Computed values

With r2SCAN, we obtain for hexagonal Y₅Si₃C (P6₃/mcm) a calculated electronic band gap of 0.00 eV.
Calculations on orthorhombic Ca₆GeSi₂ (Immm) with HSE06 yield a calculated electronic band gap of 0.00 eV.
Calculations on triclinic C₈H₃₂N₄O₁₆P₄ (P-1) with HSE06 yield a calculated electronic band gap of 7.47 eV.
In the lab, SrS2 (C2/c) shows a band gap of 2.47 eV (nanostructure, diffuse reflectance). Calculations on monoclinic SrS₂ (strontium disulfide) (C2/c) with HSE06 yield a calculated electronic band gap of 2.48 eV.
Calculations on tetragonal Cs₃ScF₆ (cesium hexafluoroscandate) (P4/mnc) with HSE06 yield a calculated electronic band gap of 8.41 eV.
With HSE06, we obtain for triclinic C₁₈H₂₀N₄ (P-1) a calculated electronic band gap of 4.17 eV.
With HSE06, we obtain for orthorhombic BaCaMnS₃ (Pnma) a calculated electronic band gap of 2.68 eV.
With HSE06, we obtain for orthorhombic BaYb₂NiO₅ (Immm) a calculated electronic band gap of 3.58 eV.